Calculated properties

1. tantalum pentoxide (Ta$_{2}$O$_{5}$) in Cmmm, orthorhombic, uniaxial strain ε = +4.5% along [100]: DFT-PBEsol calculated direct gap E$_{g}$,dir 2.556 eV [experimental value: unstrained Ta2O5 (Amm2): band gap = 4.0 eV (powder, diffuse reflectance)]
2. WVSe2Te2 in P-6m2: rev-vdW-DF2 density 7.963 g cm⁻³, mean NN distance 2.623 Å, a 3.439 Å, cell length c 13.19 Å, mean V-site bond distance (CN = 6) 2.523 Å
3. VPd3Ni2SiGe2 in Pm: DFT-PBE DOS within ~0.2 eV of E$_{F}$ 0.650 states/eV per atom, spin polarization around the Fermi energy -18.02 %, maximum spin magnetic moment on a single atom 0.998 μB
4. CoPtNi$_{2}$Si$_{4}$ in Pm, monoclinic, +1.2% (001) biaxial strain: rSCAN calculated band gap 0.00 eV
5. ordered Ta$_{0.5}$Nb$_{0.5}$C in P4/mmm, tetragonal: SevenNet-0 (machine-learned potential) single-crystal elastic constant C44 93.49 GPa, ν$_{H}$ 0.310, v$_{L}$ (polycrystal) 6.676 km/s, transverse acoustic velocity v$_{T}$ in polycrystalline form 3.505 km/s, Debye temperature derived from elastic moduli 519.4 K
6. NaSbSeTe, two-dimensional structure, ε$_{xx}$ = +2.4%, other strain components zero, x ∥ shortest lattice vector: DFT-PBEsol CBM depth below vacuum 4.54 eV
7. HfZr$_{2}$NbO$_{8}$ in Pmm2, orthorhombic, uniaxial strain ε = -3% along [100]: SCAN (remark: doubtful) DOS within ~0.4 eV of E$_{F}$ 0.261 states/eV per atom
8. PbSi$_{4}$C$_{4}$Sn in P3m1, trigonal: PET-OMat-S (machine-learned potential) single-crystal elastic constant C11 257.3 GPa, single-crystal elastic constant C12 62.29 GPa, single-crystal elastic constant C13 34.60 GPa, single-crystal elastic constant C33 76.42 GPa, single-crystal elastic constant C44 -16.25 GPa
9. WGa$_{2}$B$_{2}$ in Imm2, orthorhombic, -2.4% (100) biaxial strain: DFT-r2SCAN calculated band gap 0.00 eV
10. Pb$_{5}$C$_{4}$Ge in R3m, rhombohedral, pressurized to 0.5 GPa: DFT-r2SCAN DOS within ~0.2 eV of E$_{F}$ 0.180 states/eV per atom
11. Sc3AlN4 in Cmmm: r2SCAN+SOC V/N 10.7 Å³ per atom
12. ZrPdSi$_{2}$ in Pmc2$_{1}$, orthorhombic: PET-OMat-S (machine-learned potential) V/N 16.5 Å³ per atom
13. MgCdZn$_{2}$O$_{4}$ in Pm, monoclinic, +1.6% (001) biaxial strain: DFT-PBE a 5.514 Å, lattice parameter b 3.416 Å, cell length c 5.780 Å, density 5.056 g cm⁻³, mean NN distance 2.030 Å, min. Zn–1NN distance 1.978 Å
14. ordered Ge$_{0.9}$Si$_{0.1}$ in R3m, rhombohedral, +3% (10$\bar{1}$0) biaxial strain: DFT-PBE ΔE vs. the undeformed cell 16.49 meV per atom, average of the two in-plane principal stresses (tension taken as positive) 3.696 GPa
15. BaSrHfPbO6 in F-43m: MACE-MPA-0 (machine-learned potential) lowest q = 0 optical phonon frequency ν$_{opt}$ (minus sign if imaginary) -153.1 1/cm
16. Na$_{8}$CrO$_{6}$ in P6$_{3}$cm, hexagonal: PBE+U magnetic moment 0.13 μ_B/atom
17. CaHfO$_{2}$F$_{2}$ in R3m, rhombohedral: WC (remark: doubtful) direction-averaged hole mass m$_{h}$ (harmonic mean) 6.551 mₑ
18. In$_{2}$PN in P$\bar{4}$m2, tetragonal: MACE-MPA-0+D3(BJ) (machine-learned potential) lowest q = 0 optical phonon frequency ν$_{opt}$ (minus sign if imaginary) 77.85 1/cm
19. Mg$_{4}$S$_{2}$SeTe in P3m1, trigonal: AM05 (remark: doubtful: it includes the strain energy of another functional's geometry) enthalpy of formation -1.13 eV atom⁻¹
20. orthorhombic lithium indium diselenide: PBE+rVV10L calculated band gap 1.60 eV [experimental value: band gap = 2.86 eV]
21. Ba2SnPbO6 in P4/mmm, at 8 GPa: DFT-PBEsol V/N 14.1 Å³ per atom
22. Lu$_{3}$GaN$_{4}$ in Pm$\bar{3}$m, cubic: MACE-MPA-0 (machine-learned potential) V/N 12.6 Å³ per atom
23. gallium(II) sulfide (GaS) in R$\bar{3}$m, rhombohedral, uniaxial strain ε = -2% along [1$\bar{1}$00]: rev-vdW-DF2 (remark: doubtful: it includes the strain energy of another functional's geometry) ΔE vs. the undeformed cell 2.569 meV per atom
24. rhombohedral bismuth selenide in R$\bar{3}$m, rhombohedral: MACE-MPA-0+D3(BJ) (machine-learned potential) (remark: without LO-TO splitting) top zone-centre optical mode 189 1/cm [experimental value: highest zone-centre phonon = 173 cm⁻¹ (Raman)]
25. Zn$_{4}$GeSiO$_{8}$ in I$\bar{4}$, tetragonal: SevenNet-l3i5+D3(BJ) (machine-learned potential) V/N 12.0 Å³ per atom
26. Hf9V3WAs in P63/mmc: DFT-PBE a 8.618 Å, cell length c 8.595 Å
27. GeV$_{3}$C$_{3}$Sn in Pmm2, orthorhombic: DFT-r2SCAN density 5.421 g cm⁻³, mean NN distance 2.030 Å, a 3.350 Å, lattice parameter b 6.843 Å, cell length c 5.081 Å, first-shell ⟨d⟩ at the V site 2.060 Å
28. W$_{2}$MoSi$_{6}$ in C222, orthorhombic, +2% (001) biaxial strain: PET-OMAD-S (machine-learned potential) lowest q = 0 optical phonon frequency ν$_{opt}$ (minus sign if imaginary) 141.7 1/cm
29. Tl2TeO3 in C2/m: DFT-PBE V/N 23.8 Å³ per atom [experimental value: Tl2TeO3 (Pban): volume = 20.17 Å³/atom (298 K, diffraction)]
30. SnGeSeTe, two-dimensional structure, uniaxially strained by +1.6% along a shortest lattice vector: rSCAN (remark: doubtful) valence band maximum below the vacuum level 4.04 eV
31. PbBeS2 in P3m1: DFT-r2SCAN (remark: doubtful) direction-averaged hole mass m$_{h}$ (harmonic mean) 0.572 mₑ
32. InScN2 in R3m: rev-vdW-DF2 electron effective mass m* 0.18 mₑ